DFT results

Within r²SCAN, NaKRbFrOBr2 (space group Imm2, orthorhombic) is found to have an average ε∞ of 2.800 and a polarization-averaged long-wavelength refractive index of 1.673. PbAg2Br4 (space group C2/m, monoclinic) was studied in MS0, where its volume equals 32 Å3/atom. Within vdW-DF2, In2Sr2Si2PN5 (space group P1, triclinic) is found to have a calculated minimum direct band gap of 1.732 eV. RhInBr6 (space group C2) was studied in PET-OMat-S+D3(BJ) (machine-learned potential), where its lowest zone-centre optic mode frequency (negative when imaginary) equals 53.12 cm⁻¹. orthorhombic strontium zirconium oxide (space group Pnma, orthorhombic) (+2.25% shear deformation between [010] and [100]) was studied in r²SCAN, where its average nearest-neighbor distance equals 2.183 Å, its shortest bond length from Sr to its first coordination sphere equals 2.520 Å and its longest Sr bond length in the first coordination shell equals 2.934 Å. Within BEEF-vdW, Mo4NbSi (space group Amm2, orthorhombic) is found to have a volume of 16 Å3/atom. Ga2Zr (space group P6/mmm, hexagonal) (+1.5% shear deformation between [0001] and [11-20]) was studied in MACE-MPA-0 (machine-learned potential), where its lowest zone-centre optic mode frequency (negative when imaginary) equals -27.77 cm⁻¹. Zn2CuGe (space group Pmm2, orthorhombic) was studied in HSE06, where its lowest zone-centre optic mode frequency (negative when imaginary) equals 48.64 cm⁻¹. Within PET-MAD-S 1.6 (machine-learned potential), CaCdF4 (space group Pmmn) (2 + 2 superlattice) is found to have a directionally averaged lattice thermal conductivity κL at 300 K of 3.673 W/m·K and an average lattice thermal conductivity of the isotopically pure crystal at 300 K of 3.682 W/m·K. Within SCAN, YLa2Mg (space group P4mm, tetragonal) (biaxially strained by -0.8% in the (001) plane) is found to have a volume of 32 Å3/atom. Within SevenNet-0+D3(BJ) (machine-learned potential), Al2ZnSrO5 (space group C2, monoclinic) is found to have a formation energy per atom of -2.6 eV atom⁻¹. AuLa2LiO2Se2 (space group P-4m2, tetragonal) was studied in MACE-MPA-0 (machine-learned potential) (remark: without LO-TO splitting), where its highest optical phonon frequency at Γ equals 432 cm⁻¹. niobium(IV) selenide (space group P63/mmc, hexagonal) was studied in SCAN+rVV10, where its volume equals 22 Å3/atom. Experimentally, NbSe2 (P-6m2) has a volume of 22.24 Å³/atom (diffraction). Ni3Fe3Sb2As (space group P-6, hexagonal) was studied in PET-OMat-S (machine-learned potential) (remark: not the ground state), where its formation energy per atom equals 0.0 eV atom⁻¹. Within PBEsol, Ga4LuN5 (space group I4/m, tetragonal) is found to have a lowest zone-centre optic mode frequency (negative when imaginary) of -207.9 cm⁻¹, an average ε∞ of 9.062 and a polarization-averaged long-wavelength refractive index of 3.010. AuRb5I4 (space group I4/mmm, tetragonal) (biaxially strained by +0.5% in the (001) plane) was studied in r²SCAN (remark: without LO-TO splitting), where its highest optical phonon frequency at Γ equals 92 cm⁻¹.